First-principles data

When Ga2S3 (Cc) is measured, the volume is 21.34 Å³/atom (294 K, diffraction). Calculations on Ga2S3 in I41/amd with r2SCAN yield a cell volume per atom of 20 Å³ per atom.